zinc blende InSb (F-43m) ([110] axis strained uniaxially by +1%) was studied in PBEsol, where its calculated band-gap energy equals 0.0 eV. In the lab, unstrained InSb (zinc blende, F-43m) shows a band gap of 0.23 eV (literature experimental data extrapolated to 0 K).
Mg3BN3 (P4/mmm) (+2.4% uniaxial strain along [001]) was studied in MS0, where its strain energy equals 4.734 meV atom⁻¹ and its axial stress under uniaxial loading (tensile positive) equals 6.191 GPa.
PbSe₂ (I4/mcm) ([100] axis strained uniaxially by -0.75%) was studied in PET-OMAD-S (machine-learned potential), where its frequency of the lowest Γ-point optical mode (negative values denote imaginary frequencies) equals -53.61 cm-1.
Within MACE-MPA-0 (machine-learned potential), Co4NiAu (P4/mmm) is found to have an isotropic shear modulus μ (Hill approximation) of 78.94 GPa, an isotropic Young's modulus in the Voigt–Reuss–Hill (VRH) scheme of 206.9 GPa, an elastic tensor component C11 of 317.5 GPa, an elastic tensor component C12 of 88.92 GPa, an elastic tensor component C13 of 152.7 GPa and an elastic tensor component C33 of 221.9 GPa.
Within WC, Ti₂N (P-3m1) (at the lattice parameters of Hf₂N) is found to have a density of electronic states g(E) within roughly 0.2 eV on either side of the Fermi level of 1.015 states/eV per atom and a mean Fermi velocity ⟨vF⟩ of 1.985 10⁵ m/s.
Within LDA, KHS (P2₁/m) ((001) in-plane biaxial strain of +2.4%) (remark: doubtful: it relaxed to a cell whose proportions differ from the given one's by over 8%) is found to have a V/N of 21 Å3/atom.
Within PBEsol, TbAgTe2 (P-421m) (at 1 GPa) is found to have a relative change in volume ΔV/V0 of -2.325 %.
Zr₂Ta₃Ir (R-3m) was studied in rev-vdW-DF2 (remark: doubtful: it includes the strain energy of another functional's geometry), where its enthalpy of formation equals -0.4 eV atom⁻¹.
AgRhPt₂Al₄ (P4mm) was studied in r²SCAN, where its V/N equals 15 Å3/atom.
Rb2InBiI6 (R-3) was studied in PBEsol (remark: doubtful), where its average high-frequency dielectric constant equals 7.270 and its static refractive index n(0) averaged over directions equals 2.696.
δ-TiN ((111) in-plane biaxial strain of +1.2%) was studied in LDA, where its V/N equals 9 Å3/atom. Measurements on unstrained TiN (Fm-3m) find a volume of 9.51 Å³/atom (diffraction).
InAl4As3Bi2 (Imm2) was studied in TASK, where its calculated band-gap energy equals 1.3 eV.
Sc₃Au₂Sn₃ (P-62m) was studied in PET-OMat-S (machine-learned potential), where its frequency of the lowest Γ-point optical mode (negative values denote imaginary frequencies) equals 59.94 cm-1.
Y₃PdHg₂ (P-3m1) was studied in r²SCAN, where its frequency of the lowest Γ-point optical mode (negative values denote imaginary frequencies) equals 25.64 cm-1.
ordered LaTa₀.₅Nb₀.₅O₄ (Cm) was studied in PBEsol, where its effective mass of electrons equals 1.08 m_0.
YAgSeS (P3m1) was studied in HSEsol, where its calculated direct band gap equals 2.622 eV.